DFT results

r2SCAN meta-GGA run on CdBi2Te2Se2 (C2, No. 5) (remark: without LO-TO splitting) finished: ω_max(Γ) = 162 cm^-1
DFT (PBEsol) run on Y4LaAl5 (P4/mmm, No. 123) finished: electron-phonon resistivity at 300 K = 38 μΩ-cm
DFT (PBEsol) run on ordered ZrIn0.5Ga0.5 (P4/mmm, No. 123) finished: elastic-constant Debye temperature T_D = 325.4 K
HSE06 hybrid DFT run on AgAl3As2Se2 (P-4m2, No. 115) finished: calculated VBM–CBM gap = 2.1 eV
r2SCAN meta-GGA run on Ir3PtAl4 (P4/mmm, No. 123) finished: lattice parameter a = 2.921 Å, unit cell dimension c = 12.85 Å, density = 13.32 g/cm3, average distance from each atom to its closest neighbor = 2.605 Å
DFT (PBEsol) run on YRu2Ga2B (P4/mmm, No. 123) finished: average DOS within approximately ±0.2 eV of the Fermi level = 0.334 states/eV per atom, polycrystalline shear modulus in the Voigt-Reuss-Hill approximation = 98.24 GPa, Young's modulus E in the Hill approximation = 245.9 GPa, elastic stiffness c11 = 385.5 GPa, elastic stiffness c12 = 84.07 GPa, elastic stiffness c13 = 68.59 GPa
DFT (PBEsol) run on ferroelectric LN (R3c, No. 161), +2.4% [0001] uniaxial strain (remark: without LO-TO splitting) finished: ω_max(Γ) = 870 cm^-1 [observed: unstrained LiNbO3 (R-3): highest zone-centre phonon 738 cm⁻¹ (powder, Raman scattering)]
DFT (PBEsol) run on AgCr4NiTe8 (F-43m, No. 216) finished: net magnetization = 0.8 Bohr magnetons per atom
DFT (PBEsol) run on LaSc2Cu (P4mm, No. 99), constrained to the LaY2Cu lattice finished: softest optical mode frequency at q = 0 (negative if unstable) = 60.19 cm^-1
r2SCAN meta-GGA run on ordered RbKSe0.5S0.5 (Pmn21, No. 31), +0.5% isotropic strain within the (010) plane finished: lattice parameter a = 5.116 Å, lattice constant b = 8.357 Å, unit cell dimension c = 9.682 Å, density = 2.890 g/cm3, average distance from each atom to its closest neighbor = 3.271 Å, shortest K–neighbor distance in the first coordination shell = 3.167 Å
PET-OMat-S (machine-learned potential) run on BaCaIrAgN (Imma, No. 74), -1% isotropic strain within the (001) plane finished: mean atomic volume = 23 Å^3/atom
r2SCAN meta-GGA run on Rb3Ag3Sb2 (R-3m, No. 166) (remark: without LO-TO splitting) finished: ω_max(Γ) = 197 cm^-1